Calculated properties

[LAK] AgIn2SbTe2 (I-4m2, tetragonal): volume = 36.9 Å³/atom
[TM] LaMn2Si2 (I4/mmm, tetragonal): volume = 16.7 Å³/atom; vs measured: volume = 18.03 Å³/atom (diffraction)
[HSE06+D3(BJ)] C2H2O4 (P21/c): lowest optical phonon at the zone centre (negative if imaginary) = 59.59 cm⁻¹
[PET-MAD-S 1.6 (machine-learned potential)] InB3As2SbP (Pm, monoclinic): volume = 19.0 Å³/atom